Calculated properties

Experiment gives MnSb (P63/mmc) an ordered moment of 3.3 μB (NiAs type, powder, for Mn, 293 K, magnetic form factor extrapolated to zero scattering vector, neutron diffraction). Calculations on NiAs-type manganese antimonide with DFT (PBE) (remark: not the ground state) yield an electronic density of states near the Fermi level (within about 0.2 eV) of 0.980 states/eV per atom, a Fermi-surface average of v$_{F}$ of 3.583 10⁵ m/s, a maximum local spin moment of 3.116 μ_B, a direction-averaged Drude plasma frequency of 4.681 eV, an ω$_{p}$ (basal plane) of 4.765 eV and a Drude plasma energy ħω_p along the c axis of 4.509 eV.
Calculations on Al$_{2}$Mo$_{5}$Ru (#115) ((110) plane strained biaxially by -0.8%) with DFT (PBEsol) (remark: doubtful) yield an electronic density of states near the Fermi level (within about 0.2 eV) of 0.585 states/eV per atom.
With revTPSS, we obtain for ordered Ta$_{0.2}$Nb$_{0.8}$N (#12) (at a pressure of 15 GPa) an electronic density of states near the Fermi level (within about 0.2 eV) of 0.361 states/eV per atom.
With r2SCAN meta-GGA, we obtain for MoReTe$_{4}$ (#187) an electronic density of states near the Fermi level (within about 0.2 eV) of 0.321 states/eV per atom, a spin polarisation of the electronic states near the Fermi level of 77.48 % and a maximum local spin moment of 1.003 μ_B.
Calculations on GeSc$_{2}$Se$_{2}$Te$_{2}$ (#166) (at a pressure of 2 GPa) with DFT-LDA yield an electronic density of states near the Fermi level (within about 0.2 eV) of 0.829 states/eV per atom.
With PW91, we obtain for CrFe$_{2}$Hf (#123) (-3.6% uniaxial deformation along [001]) an electronic density of states near the Fermi level (within about 0.2 eV) of 1.260 states/eV per atom, a Fermi-surface average of v$_{F}$ of 1.866 10⁵ m/s, an E(ε) − E(0) of 11.93 meV/atom and a longitudinal stress in uniaxial tension (+) or compression (−) of -7.370 GPa.
With SCAN, we obtain for Mg5In (P-62m) (-1.5% uniaxial strain along [0001]) (remark: doubtful) an electronic density of states near the Fermi level (within about 0.2 eV) of 0.408 states/eV per atom.
Calculations on AgAu$_{2}$Sn$_{2}$ (#141) with DFT (PBEsol) yield an electronic density of states near the Fermi level (within about 0.2 eV) of 0.349 states/eV per atom.
With DFT (PBEsol), we obtain for NaAuS2 (I41/amd) an electronic density of states near the Fermi level (within about 0.2 eV) of 0.269 states/eV per atom.
Calculations on ordered W$_{0.5}$Mo$_{0.5}$N (#25) with DFT (PBEsol) yield an electronic density of states near the Fermi level (within about 0.2 eV) of 0.508 states/eV per atom and a Fermi-surface average of v$_{F}$ of 5.614 10⁵ m/s.
Calculations on trigonal Re2SSeTe2 (P3m1) with r2SCAN meta-GGA yield an electronic density of states near the Fermi level (within about 0.2 eV) of 0.747 states/eV per atom.
Calculations on fluorite-type yttrium dihydride with DFT-LDA yield an electronic density of states near the Fermi level (within about 0.2 eV) of 0.236 states/eV per atom and a Fermi-surface average of v$_{F}$ of 6.145 10⁵ m/s.
With DFT (PBE), we obtain for ordered Sn$_{0.25}$Si$_{0.25}$Ge$_{0.5}$ (#160) an electronic density of states near the Fermi level (within about 0.2 eV) of 0.054 states/eV per atom.
With r2SCAN meta-GGA, we obtain for Ag$_{4}$Ge$_{2}$Zr$_{3}$ (#189) ((0001) plane strained biaxially by -3%) an electronic density of states near the Fermi level (within about 0.2 eV) of 0.362 states/eV per atom.
Calculations on Nb3RuN4 (P3m1) (+1.5% biaxial strain in the (0001) plane) with DFT (PBEsol) yield an electronic density of states near the Fermi level (within about 0.2 eV) of 0.459 states/eV per atom, an E(ε) − E(0) of 6.128 meV/atom and a direction-averaged in-plane stress σ$_{ip}$ (positive for tension) of 6.031 GPa.
In experiments on CoFe (Pm-3m), the ordered moment is 3 μB (B2, for Fe, ordered alloy, approximate value, polarised neutron diffraction). With revTPSS, we obtain for CsCl-type CoFe an electronic density of states near the Fermi level (within about 0.2 eV) of 0.624 states/eV per atom, a spin polarisation of the electronic states near the Fermi level of -53.45 % and a maximum local spin moment of 2.768 μ_B.
With WC, we obtain for Ag$_{3}$Ge$_{2}$Zn$_{3}$ (#25) an electronic density of states near the Fermi level (within about 0.2 eV) of 0.331 states/eV per atom.
Calculations on A15 vanadium-gallium (+5.4% [001]/[110] shear strain) with DFT-LDA yield an electronic density of states near the Fermi level (within about 0.2 eV) of 1.726 states/eV per atom and a maximum local spin moment of 0.000 μ_B.
With DFT-LDA, we obtain for Pt6SbP (I4mm) an electronic density of states near the Fermi level (within about 0.2 eV) of 0.405 states/eV per atom.
With DFT (PBE), we obtain for CsCl-type AgMg an electronic density of states near the Fermi level (within about 0.2 eV) of 0.275 states/eV per atom and a Fermi-surface average of v$_{F}$ of 13.27 10⁵ m/s.
Calculations on MnNb$_{2}$Si$_{6}$ (#21) (under biaxial strain of +3% in the (001) plane, other dimensions fixed) with DFT (PBE) yield an electronic density of states near the Fermi level (within about 0.2 eV) of 0.254 states/eV per atom, a spin polarisation of the electronic states near the Fermi level of -44.73 %, a maximum local spin moment of 1.229 μ_B, an E(ε) − E(0) of 27.53 meV/atom and a direction-averaged in-plane stress σ$_{ip}$ (positive for tension) of 10.01 GPa.
In the lab, AgZn (Pm-3m) shows a C11 of 101.9 GPa (ultrasonic pulse-echo data of Matsuo 1980). With DFT (PBE), we obtain for beta′-AgZn (Pm-3m) an electronic density of states near the Fermi level (within about 0.2 eV) of 0.244 states/eV per atom, a Fermi-surface average of v$_{F}$ of 15.03 10⁵ m/s, a G$_{Hill}$ of 21.53 GPa, a modulus of elasticity (Hill average) of 60.08 GPa, an elastic tensor component C$_{11}$ of 100.2 GPa and an elastic tensor component C$_{12}$ of 93.16 GPa.
With DFT (PBEsol), we obtain for GeSnPCl (R3m) an electronic density of states near the Fermi level (within about 0.2 eV) of 0.091 states/eV per atom, a G$_{Hill}$ of 23.98 GPa, a modulus of elasticity (Hill average) of 61.59 GPa, an elastic tensor component C$_{11}$ of 83.46 GPa, an elastic tensor component C$_{12}$ of 28.28 GPa and an elastic tensor component C$_{13}$ of 34.89 GPa.
Calculations on CoNiGe2 (Pmn21) with r2SCAN meta-GGA yield an electronic density of states near the Fermi level (within about 0.2 eV) of 0.320 states/eV per atom.
With PBE+D3, we obtain for Au3In (Pmmn) an electronic density of states near the Fermi level (within about 0.2 eV) of 0.312 states/eV per atom.
Calculations on AgCeCuGe$_{2}$ (#119) with r2SCAN meta-GGA (remark: doubtful) yield an electronic density of states near the Fermi level (within about 0.2 eV) of 1.026 states/eV per atom and a spin polarisation of the electronic states near the Fermi level of 75.07 %.
With RPBE, we obtain for Cd$_{2}$Ge$_{2}$La (#164) an electronic density of states near the Fermi level (within about 0.2 eV) of 0.468 states/eV per atom.
Calculations on CoMnNi$_{6}$ (#123) (+4.5% [100]/[001] shear strain) with DFT (PBE) yield an electronic density of states near the Fermi level (within about 0.2 eV) of 1.168 states/eV per atom, a spin polarisation of the electronic states near the Fermi level of -64.43 %, a maximum local spin moment of 3.387 μ_B, an E(ε) − E(0) of 9.195 meV/atom and a shearing stress of 5.823 GPa.
Calculations on calcium diantimonide (#11) with DFT (PBEsol) (remark: doubtful) yield an electronic density of states near the Fermi level (within about 0.2 eV) of 0.336 states/eV per atom.
With DFT-LDA, we obtain for NiAgIn3 (P3m1) (+0.5% biaxial strain in the (10-10) plane) an electronic density of states near the Fermi level (within about 0.2 eV) of 0.296 states/eV per atom.
Calculations on ordered PdGe$_{0.25}$Si$_{0.75}$ (#6) with DFT (PBEsol) yield an electronic density of states near the Fermi level (within about 0.2 eV) of 0.238 states/eV per atom.
With DFT (PBEsol), we obtain for AlCdCuSc (#216) an electronic density of states near the Fermi level (within about 0.2 eV) of 0.365 states/eV per atom and a Fermi-surface average of v$_{F}$ of 6.436 10⁵ m/s.